First-principles data

Formula & Symmetry & System & Functional & Remark & Result & expt. \\
\hline
AuCuIn (110) & No. 107 & 9.6 Å thick film & SevenNet-l3i5 (machine-learned potential) & - & surface formation energy 0.46 J m-2 & - \\
L12 PtNi3 & Pm-3m & - & PBEsol & - & a 3.601 Å; ρ 13.20 g/cm^3; average nearest-neighbor distance 2.546 Å; shortest interatomic distance 2.546 Å & a = 3.67 Å (cP4) \\
Cs$_2$RuO$_2$Cl$_4$ (101) & No. 139 & 11.6 Å thick film & MS-PBEl & - & VBM depth below vacuum 6.16 eV & - \\
BeGeN$_2$ (100) & No. 33 & 5.1 Å thick film & HSE06 & - & theoretical VBM–CBM gap 3.34 eV & bulk BeGeN2 (Pmc21): band gap 4.9 eV (powder, diffuse reflectance) \\
cobalt & No. 225 & - & MEAM (force field) & - & mean atomic volume 11.1 A^3/atom & volume 11.13 Å³/atom (diffraction) \\
PbSnSe$_2$ & No. 166 & - & mBEEF & doubtful: it includes the strain energy of another functional's geometry & formation energy -0.42 eV atom⁻¹ & - \\
Ir$_4$Cu & No. 87 & Ag atom occupying an Ir lattice site, with 6.25% silver & PBEsol & - & DOS within ~0.4 eV of E$_F$ 0.913 states/eV per atom & - \\
PtBr$_2$I$_2$ & No. 65 & Te atom occupying an I lattice site, 1 out of 10 & r²SCAN+D3(BJ) & - & total magnetic moment per cell 1 Bohr magnetons; largest atomic spin magnetic moment 0.502 Bohr magnetons & - \\
Nb$_4$MoW$_3$B$_4$ & No. 8 & - & PBEsol & - & formation energy -0.56 eV atom⁻¹ & - \\
Nb$_6$InS$_8$ & No. 143 & neutral S on the Nb site (site 1 of 2), simulation box of 30 atoms & r²SCAN & - & DOS within ~0.4 eV of E$_F$ 0.307 states/eV per atom & - \\
Zr$_2$I$_2$BrCl & No. 1 & - & vdW-DF3-opt1 & - & hole effective mass (harmonic mean over directions) 0.965 m₀ & - \\
MgLaNi$_2$P$_2$ & No. 164 & - & r²SCAN & - & DOS within ~0.2 eV of E$_F$ 0.471 states/eV per atom & - \\
Li$_2$LaSbO$_4$ & No. 74 & - & PBEsol & - & mean atomic volume 13.6 A^3/atom & - \\
Sc$_2$Au$_6$In & No. 12 & - & mBEEF & - & DOS within ~0.2 eV of E$_F$ 0.362 states/eV per atom & - \\
LaNb$_2$Al$_4$ & No. 139 & Ta atom occupying a Nb lattice site, 1 out of 8 & PET-OMat-S (machine-learned potential) & - & substitution energy E$_{sub}$ 0.19 eV & - \\
lead titanate & No. 11 & - & HSE06 & - & a 3.839 Å; lattice constant b 6.230 Å; lattice constant c 6.823 Å & - \\
NaSrAs & No. 216 & - & MACE-MPA-0 (machine-learned potential) & - & softest optical mode frequency at q = 0 (negative if unstable) 140.4 1/cm & - \\
Gd$_6$FeBi$_2$ & No. 189 & Sn atom occupying a Bi lattice site, 1 out of 6 & MACE-MPA-0 (machine-learned potential) & - & substitution energy E$_{sub}$ 0.14 eV & - \\
A15 V$_3$Ir & No. 223 & - & WC & - & DOS within ~0.4 eV of E$_F$ 0.824 states/eV per atom & - \\
Ca3Hg2As2P2 & Cm & - & PBEsol & - & DOS within ~0.4 eV of E$_F$ 0.125 states/eV per atom; mixing energy relative to Ca$_3$Hg$_2$As$_4$ and Ca$_3$Hg$_2$P$_4$ in the C2/m structure 8.694 meV/atom & - \\
IrCuB (010) & No. 43 & 9.9 Å thick film & LDA & doubtful: it includes the strain energy of another functional's geometry & surface formation energy 2.46 J m-2 & - \\
β-RbCrCl3 & C2/m & (100) surface, 18.0 Å film & HSE06 & not the ground state & net magnetic moment μ 0.80 Bohr magnetons per atom & - \\
Ba2CN2I2 & C2/m & (010) surface, 11.9 Å film & r²SCAN & - & EA 1.38 eV & - \\
LaAuOS & No. 4 & - & HSE06 & doubtful & theoretical widest band gap in the vicinity of the Fermi level 3.071 eV; theoretical E$_{LUMO}$ − E$_{HOMO}$ 3.071 eV & - \\
Nb$_3$CN$_2$ & No. 71 & neutral C on the N site, 30-atom cell, chemical potentials of the pure elements & PBEsol & - & defect formation enthalpy ΔH$_f$ 1.08 eV & - \\
BaMgZn2 & R-3m & - & HSE06 & - & DOS within ~0.4 eV of E$_F$ 0.610 states/eV per atom; VRH shear modulus G 10.36 GPa; Hill-averaged Young's modulus 27.84 GPa; elastic tensor component C$_{11}$ 65.52 GPa; elastic tensor component C$_{12}$ 20.64 GPa; elastic tensor component C$_{13}$ 12.54 GPa & - \\
Pt$_3$Ag$_5$ & No. 166 & neutral Ag vacancy (site 3 of 3), simulation box of 32 atoms & r²SCAN & - & DOS within ~0.4 eV of E$_F$ 0.387 states/eV per atom & - \\
ε-indium monoselenide & - & Co atom occupying an In lattice site (site 2 of 2), 1 out of 16 & r²SCAN+rVV10 & - & total magnetic moment per cell 2 Bohr magnetons; largest atomic spin magnetic moment 2.158 Bohr magnetons & - \\
YIr$_2$GaSi (100) & No. 129 & 10.2 Å thick film & HSE12s & - & DOS within ~0.2 eV of E$_F$ 0.499 states/eV per atom & - \\
cesium tetrachloroplatinate & No. 123 & Cu atom occupying a Pt lattice site, 1 out of 4 & PBEsol & - & substitution energy E$_{sub}$ -0.05 eV & - \\
ScPb & No. 62 & - & SCAN & - & DOS within ~0.4 eV of E$_F$ 0.629 states/eV per atom & - \\
Ag3MnF7 & Cm & (010) surface, 7.1 Å film & HSE03 & doubtful: this k-mesh is coarse for a metal & VBM depth below vacuum 7.69 eV & - \\